| Crystal | Space group | Case | experiment | Method | Remark | Result |
|---|---|---|---|---|---|---|
| Sc$_3$Ru$_2$Pt | P4/mmm | - | - | r2SCAN meta-GGA | - | phonon-limited resistivity at 300 K 6.6 μΩ cm |
| Mo$_2$Ge | P$\bar{3}$m1 | - | - | DFT (PBEsol) | - | formation energy 0.09 eV per atom |
| MgCd2ZnS4 | R3m | - | - | r2SCAN meta-GGA | - | hole mass (harmonic mean over directions) 0.508 m_e |
| LaGe | P2$_1$/m | - | - | r2SCAN meta-GGA | - | lattice constant a 4.629 Å; lattice constant b 4.127 Å; lattice constant c 6.127 Å; density 6.482 g/cm³; mean distance to the nearest neighbour 2.944 Å; mean distance from Ge to its 9 nearest neighbours 3.121 Å |
| Bi$_2$O$_2$S | Pnnm | +1% axial strain in the [001] direction | - | r2SCAN meta-GGA | without LO-TO splitting | highest zone-center phonon 544 cm⁻¹ |
| NaAgF$_6$ | R$\bar{3}$ | +1% axial strain in the [1$\bar{1}$00] direction | - | DFT (PBEsol) | - | lowest optical phonon at the zone centre (negative if imaginary) 74.74 cm⁻¹; mean electronic relative permittivity 2.736; long-wavelength refractive index (mean over directions) 1.654 |
| Zr$_3$InC | Pm$\bar{3}$m | - | - | HSE03 | - | calculated band gap 0.00 eV |
| HfTi$_2$SSe$_5$ | P3m1 | - | - | rVV10 | - | volume 23.1 Å³ per atom |
| ZnAl$_2$GeO$_6$ | P$\bar{3}$m1 | - | - | r²SCAN+D3(BJ) | - | formation energy -2.36 eV per atom |
| Y$_2$PtCu | P4/mmm | - | - | DFT (PBEsol) | without LO-TO splitting | highest zone-center phonon 179 cm⁻¹ |
| Pd$_6$InSn | Fm$\bar{3}$m | - | - | PET-OMat-S (machine-learned potential) | - | shear modulus (Hill average) 45.67 GPa; Young's modulus (Hill average) 123.7 GPa; elastic constant C11 176.3 GPa; elastic constant C12 124.2 GPa; elastic constant C44 66.52 GPa; Poisson's ratio (Hill average) 0.354 |
| HfCr$_5$Ga$_2$ | P$\bar{4}$m2 | - | - | MACE-MPA-0 (machine-learned potential) | - | lowest optical phonon at the zone centre (negative if imaginary) 105.6 cm⁻¹ |
| polar orthorhombic ZrO$_2$ | - | - | ZrO2 (baddeleyite, P21/c): formation enthalpy -258.2 kcal/mol | r2SCAN meta-GGA | - | formation energy -3.73 eV per atom |
| Cs2PoBrCl5 | I4mm | - | - | DFT-LDA | - | calculated smallest direct gap 2.935 eV |
| TaZrSi | I4/mmm | - | - | PET-OMat-S (machine-learned potential) | - | volume 17.8 Å³ per atom |
| PtCu$_3$ | Cmmm | - | - | r2SCAN meta-GGA | - | density of states within about 0.2 eV of the Fermi level 0.322 states/eV per atom; mean Fermi velocity 7.257 10⁵ m/s; Drude plasma energy (mean over directions) 6.433 eV; resistivity times mean free path, ρλ (mean over directions) 9.870 10⁻¹⁶ Ω m² |
| MgCu2SiSe4 | Pmn21 | - | volume 21.98 Å³/atom (293 K, diffraction) | PET-MAD-S 1.6 (machine-learned potential) | - | volume 22.0 Å³ per atom |
| RbPbIrH$_6$ | F$\bar{4}$3m | - | - | r2SCAN meta-GGA | - | calculated band gap 2.55 eV |
| CoB$_2$ | Pmmn | - | - | DFT-LDA | - | density of states within about 0.2 eV of the Fermi level 0.639 states/eV per atom |
| KMg2Cd2As3 | R-3m | - | - | DFT (PBEsol) | - | bulk modulus 38 GPa |
| TaW$_3$ | Immm | - | - | DFT-LDA | - | volume 15.7 Å³ per atom |
| Sc$_6$GaN$_7$ | I4/mmm | - | - | DFT (PBEsol) | - | shear modulus (Hill average) 156.9 GPa; Young's modulus (Hill average) 377.6 GPa; elastic constant C11 428.2 GPa; elastic constant C12 84.56 GPa; elastic constant C13 119.6 GPa; elastic constant C33 402.5 GPa |
| wolframite-type GaTaO4 | P2/c | +2.4% biaxial strain in the (001) plane, other dimensions held | - | B3LYP | - | lowest optical phonon at the zone centre (negative if imaginary) 100.6 cm⁻¹ |
| Tl$_2$H$_2$I$_3$Br | Fmm2 | (001) biaxial strain, ε = -1% | - | HSE06 hybrid DFT | without LO-TO splitting | highest zone-center phonon 1547 cm⁻¹ |
| Rb$_2$NaAuO | P4/mmm | - | - | HSE06 hybrid DFT | - | volume 29.4 Å³ per atom |
| ZrSi$_2$O$_6$ | C2/m | - | - | DFT (PBEsol) | - | volume 9.8 Å³ per atom |
| ordered ZrS₀.₅Se₀.₅Te | P3m1, trigonal | uniaxially strained by -0.8% along [11-20] | - | r²SCAN+D3(BJ) | - | volume 27.2 Å³ per atom |
| GaAlPBi | Pmm2 | - | - | r2SCAN meta-GGA | - | formation energy -0.20 eV per atom |
| GdGaO$_3$ | C2/m | - | - | HSE06 hybrid DFT | - | highest zone-centre vibration of the computed cell 722.8 cm⁻¹; largest spin moment on one atom 6.914 μB |
| Nb$_5$Ru | P4/mmm | - | - | DFT (PBEsol) | - | phonon-limited resistivity at 300 K 11.4 μΩ cm |
| HfZr$_2$GeO$_8$ | Cmm2 | - | - | MACE-MPA-0 (machine-learned potential) | - | volume 12.3 Å³ per atom |
| CoIn2 | I4/mcm | - | CoIn2 (Fddd): volume 18.46 Å³/atom (diffraction) | N12 | - | volume 18.0 Å³ per atom |